Calculations on ZrGeO4 (I-4m2) with rigid-ion Morse (force field) (remark: doubtful: it relaxed to a cell whose proportions differ from the given one's by over 8%) yield a volume of 12 Å³/atom. Measurements on ZrGeO4 (I41/a) find a volume of 10.41 Å³/atom (diffraction).
With DFT-PBEsol, we obtain for the point defect Vac_In^0 in CdInAlO4 (R3m) (relative to the pure elements, supercell of 28 atoms) an E_form of 8.5 eV.
With r²SCAN+D3(BJ), we obtain for a sheet of SnSSe (remark: doubtful) an E_vac − E_CBM of 5.0 eV.
Calculations on the (11-20) surface of Al2PAs (R3m) (11.8 Å film) with DFT (LDA) (remark: doubtful: it includes the strain energy of another functional's geometry) yield a γ_surf of 1.0 J/m^2.
With PBE+D3(BJ), we obtain for a two-dimensional crystal of Ga2TeSe (P3m1) (4-layer stack) an E_vac − E_CBM of 4.0 eV.
Calculations on Cd9ZnHg2S12 (Cm) with DFT-r2SCAN yield a volume of 25 Å³/atom.
Calculations on the point defect Vac_O^0 (next to 1 Mg and 1 Nb) in barium magnesium niobate (P-3m1) (30-atom supercell) with DFT-PBEsol (remark: doubtful: the moment doesn't fit the electron count, so bands are partly filled on this k-mesh) yield a total spin moment per cell of 0.861 μB and a largest atomic spin magnetic moment of 0.236 μB.
Calculations on the (11-20) TaNb3N4 surface (P-6m2) (7.4 Å thick film) with DFT-PBEsol yield a work function φ of 4.1 eV.